{"formula": "LaSbS2Br2", "sg": "P21/c", "xc": "r2SCAN+rVV10", "atomic volume [Å^3/atom]": 28.2, "experiment": "volume = 28.48 Å³/atom (diffraction)"}